DFT results

orthorhombic TiSi2O6 [C222, no. 21], +2% (001) biaxial strain / PW91 / elastic strain energy: 4.259 meV/atom / average in-plane stress (tensile positive): 2.227 GPa
rhombohedral Nb2TiSe6 [R-3, no. 148] / LDA (remark: without LO-TO splitting) / highest-frequency Γ mode without LO–TO splitting: 314 cm-1
wurtzite SiC, uniaxial [1-100] strain of -2% / HSE06@PBE / computed minimum vertical band gap: 5.045 eV [experiment: unstrained SiC (cubic, F-43m): smallest direct gap = 6.0 eV (300 K)]
trigonal Pd3Co7 [P3m1, no. 156] / MEAM (force field) (remark: without LO-TO splitting) / highest-frequency Γ mode without LO–TO splitting: 323 cm-1
rhombohedral NiRuSi4 [R-3m, no. 166], under 12 GPa / PW91 / near-Fermi-level density of states (DOS, window half-width ≈ 0.2 eV): 0.320 states/eV per atom
monoclinic CaCH2O3Cl [C2/m, no. 12], -1.5% (001) biaxial strain / PBEsol / average volume per atom: 11.4 Å³ per atom [experiment: unstrained CaCH2O3Cl (C2/m): volume = 11.88 Å³/atom (diffraction)]
wurtzite ZnS / PBE+D3(BJ) / computed VBM–CBM gap: 2.19 eV [experiment: band gap = 3.91 eV (2H, 2 K, gap at Gamma)]
Sr3Fe2O5 [Immm], +1% biaxial strain in the (001) plane / HSEsol (remark: doubtful) / total magnetic moment per atom: 0.80 Bohr magnetons per atom
H2ZnO2, sheet, +0.5% biaxial strain in its plane / r2SCAN / electron affinity χ: 1.13 eV
tetragonal ZrHfCa2O6 [P4/mmm, no. 123] / r2SCAN / computed minimum vertical band gap: 4.333 eV
hexagonal Mo2WTaC4 [P-6m2, no. 187] / PBE / near-Fermi-level density of states (DOS, window half-width ≈ 0.2 eV): 0.316 states/eV per atom
rhombohedral Ba2STe [R-3m, no. 166], +1.5% (0001) biaxial strain / PBEsol / average volume per atom: 37.1 Å³ per atom